DFT results

[PBEsol] Ta2WCN2 (#38), under biaxial strain of +2.4% in the (100) plane: cell volume per atom = 11.0 Å³/atom
[r2SCAN] Si4GeSn3 (#35), under biaxial strain of +0.8% in the (001) plane: cell volume per atom = 25.7 Å³/atom
[PBE+D3] indium aluminum antimonide (InAlSb2) (#160): Debye temperature (elastic) = 232.1 K
[PBE] indium telluride (InTe), isolated sheet: theoretical minimum direct band gap = 1.709 eV
[PBEsol] PbSi3C4 (#25): lowest optical phonon frequency at Γ (imaginary shown as negative) = 132.7 cm⁻¹
[PBEsol] Ge3Sb4 (#176): cell volume per atom = 32.6 Å³/atom
[rigid-ion Morse (force field)] polar orthorhombic ZrO2, under biaxial strain of -1.2% in the (100) plane: cell volume per atom = 11.2 Å³/atom [measured: unstrained ZrO2 (Pca21): volume 11.28 Å³/atom (diffraction)]
[AM05] GeSi3O8 (Immm), +3% shear strain between [010] and [001]: conduction-band effective mass = 0.40 m_0
[r2SCAN] tetragonal WO3 (#130): theoretical minimum direct band gap = 1.543 eV [measured: WO3 (P21/c): smallest direct gap 3.5 eV (direct optical gap, photoelectrochemical)]
[r2SCAN] cobalt platinum boride (CoPtB) (#46) (remark: doubtful: it includes the strain energy of another functional's geometry): heat of formation = 0.04 eV/atom
[HSE06@PBE] cubic AlN (#216): theoretical electronic band gap = 4.61 eV [measured: band gap 5.34 eV (zinc blende, indirect)]
[r2SCAN] B11 ZrAg (P4/nmm), -0.5% biaxial strain in the (100) plane (remark: without LO-TO splitting): highest optical phonon frequency at Γ = 213 cm⁻¹
[HSE06@PBE] MgSn5O6 (P4mm): theoretical electronic band gap = 0.95 eV
[r2SCAN] hafnium tantalum carbide (HfTa2C3) (#71), -1.5% biaxial strain in (001), no Poisson relaxation: DOS within ~0.2 eV of E_F = 0.259 states/eV per atom, ΔE vs. the undeformed cell = 12.79 meV/atom, ⟨σ_∥⟩ (tension positive) = -12.32 GPa
[PET-MAD-S 1.6+D3(BJ) (machine-learned potential)] GaAl3P3As (#8), under biaxial strain of +1% in the (001) plane: cell volume per atom = 21.0 Å³/atom
[SevenNet-0 (machine-learned potential)] Ag3BO3 (#167): heat of formation = -0.93 eV/atom
[PBE] LiCrSSe (#160): conduction-band effective mass = 0.87 m_0
[PBEsol] niobium vanadium oxide (NbV3O8) (#8): heat of formation = -2.48 eV/atom
[GW (G₀W₀@LDA)] zinc-blende GaAs (#216): theoretical minimum direct band gap = 0.980 eV [measured: band gap 1.42 eV (cubic, direct)]
[PBE] sodium hafnium tungsten oxide (Na2HfWO6) (#5): mean first-shell distance ⟨R⟩ for the Na site = 2.395 Å
[GW (G₀W₀@PBE)] Ge4SSe2Te (#6): theoretical electronic band gap = 0.87 eV
[PBE] tin carbide (SnC) (#156): cell volume per atom = 16.4 Å³/atom
[LDA] HgGeSeTe (#123): single-crystal elastic constant C13 = 34.29 GPa, single-crystal elastic constant C33 = 116.9 GPa, single-crystal elastic constant C44 = 16.82 GPa, Hill-averaged Poisson ratio = 0.313, polycrystalline P-wave velocity = 3.585 km s⁻¹, aggregate shear-wave velocity V_S = 1.871 km s⁻¹
[PBE] yttrium cobalt germanide (Y2Co3Ge5) (#15): maximum local spin moment = 0.510 μB